DFT results

compound & space group & case & method & remark & result & lab value \\
\hline
VSbO4 (vanadium antimonate) & Pnna & - & r2SCAN & - & enthalpy of formation -2.06 eV atom⁻¹ & - \\
Dy2PtSi3 & Fmmm & - & r2SCAN & - & elongation of the crystal's equilibrium form 1.09; degree of flatness of the equilibrium particle shape 1.05; area-averaged γ of the equilibrium crystal shape (ECS) 1.29 J m⁻²; formation energy of a 5 nm nanoparticle -0.894 eV atom⁻¹; sphericity of the equilibrium crystal shape 0.90 & - \\
ZrGe7Si16S48 & C2 & (201) surface & r2SCAN & perhaps lowered by a distortion & specific surface energy 0.37 J m⁻² & - \\
CaGaAlSe4 & P4/nbm & - & r2SCAN+rVV10 & - & D_calc 4.34 g/cm^3; formation energy with respect to competing phases 13 meV atom⁻¹; cohesive energy 4.10 eV atom⁻¹ & - \\
fcc hafnium & - & - & r2SCAN & - & D_calc 13.21 g/cm^3; formation energy with respect to competing phases 85 meV atom⁻¹; cohesive energy 6.28 eV atom⁻¹; density of states at the Fermi level 1.34 per eV per atom & Hf (hcp, P63/mmc): density = 13.31 g/cm³; Hf (hexagonal, P63/mmc): cohesive energy = 6.44 eV per atom \\
Ni2HfSb & P63/mmc & - & r2SCAN+rVV10 & - & calculated energy band gap 0.00 eV & - \\
Mg2FeF6 & P42/mnm & - & a search for hops corrected in HSE06 (with a learned potential, which alone relaxed some or all structures) & - & HSE06 hybrid-functional 3D percolation barrier for fluorine vacancy hopping 0.657 eV & - \\
Bi8SnGe7Se20 & P3m1 & - & LDA & - & D_calc 7.25 g/cm^3; formation energy with respect to competing phases 11 meV atom⁻¹; density of states at the Fermi level 0.00 per eV per atom & - \\
MgCd3Se4 & P-43m & - & HSE06 with spin-orbit coupling where it matters, at 300 K & - & hole density-of-states effective mass (HSE06) 1.32 m_0 & - \\
NaLaMgWO6 & C2/m & - & HSE06 & - & calculated lowest direct bandgap 4.75 eV; D_calc 6.45 g/cm^3; formation energy with respect to competing phases -7 meV atom⁻¹ & - \\
Mg2TeSe & R3m & Cu interstitial defect & r2SCAN+rVV10 & - & change in total magnetic moment of the cell on adding one Cu atom 0.00 μ_B & - \\
Gd11LuAl20O48 & F222 & - & HSE06 & - & calculated lowest direct bandgap 6.00 eV; calculated Eg (with SOC) 5.96 eV & - \\
TbAsS & Pnma & - & r2SCAN & 4f moments left out & net magnetization 0.00 μB/atom & - \\
ScAlCO(10-10) surface & P63mc & - & r2SCAN & - & E_vac − E_VBM 4.14 eV & - \\
LaRh2Ga2 & P4/nmm & face: (0 0 1) & PBEsol & - & area fraction of {001} facets in the Wulff shape 3 % & - \\
B2 VRu & Pm-3m & - & r2SCAN & - & V/N 13.5 Å³ per atom & volume = 13.37 Å³/atom (diffraction) \\
Ag6ZnGa & P4/mmm & - & r2SCAN & - & D_calc 9.67 g/cm^3; formation energy with respect to competing phases 36 meV atom⁻¹; cohesive energy 2.68 eV atom⁻¹; density of states at the Fermi level 0.28 per eV per atom & - \\
TiAs2O7 (titanium pyroarsenate) & C2/c & - & HSE06 & - & calculated lowest direct bandgap 4.85 eV; D_calc 4.06 g/cm^3; formation energy with respect to competing phases 16 meV atom⁻¹ & - \\
Co7Pt3 & C2/m & - & r2SCAN & - & D_calc 13.32 g/cm^3; formation energy with respect to competing phases 41 meV atom⁻¹; cohesive energy 5.09 eV atom⁻¹; density of states at the Fermi level 0.70 per eV per atom & - \\
TiGe4O10(-112) surface & P-1 & - & r2SCAN & - & specific surface energy 1.11 J m⁻² & - \\
Bi14Te13Se8 & R-3 & - & r2SCAN+rVV10 & - & minimum site-exchange energy of two unlike atoms 1.36 eV & - \\
NdMgGa & P-62m & - & r2SCAN & 4f moments left out & net magnetization 0.00 μB/atom & - \\
La3PbO(111) surface & Pm-3m & - & r2SCAN+rVV10 & - & vacuum work function 3.25 eV & - \\
Mg2Co3Si(11-23) surface & R-3m & - & r2SCAN & - & vacuum work function 4.02 eV & - \\
Sr2OTe & P4/nmm & - & r2SCAN+rVV10 & - & net magnetization 0.00 μB/atom & - \\
Hg3CdTe4(310) surface & P-43m & - & r2SCAN & - & specific surface energy 0.24 J m⁻² & - \\
Pd5Ge2(11-2) surface & C2/c & - & RPBE & - & vacuum work function 4.61 eV & - \\
SrHgS2 & R-3m & - & HSEsol & - & net magnetization 0.00 μB/atom & - \\
TaNb5C6(131) surface & C2/m & - & the study of adsorption in BEEF-vdW (on RPBE's structures) & - & BEEF-vdW error estimate for E_ads(H) 0.16 eV; BEEF-vdW error estimate for E_ads(N) 0.15 eV; Bayesian error estimate (BEEF-vdW) for the difference in hydrogen and nitrogen adsorption energies 0.19 eV & - \\
Ag2PdF5 & C2/c & - & r2SCAN & - & net magnetization 0.00 μB/atom & - \\
Sc2MgIr3(110) surface & Cmmm & - & r2SCAN & - & vacuum work function 3.87 eV & - \\
pyrochlore Lu2Ru2O7 & - & K interstitial defect & r2SCAN & with one Lu atom pushed out of its site, may include the filling of a band & single-atom potassium binding energy in the host -3.39 eV; insertion voltage for a single K atom -3.39 V & - \\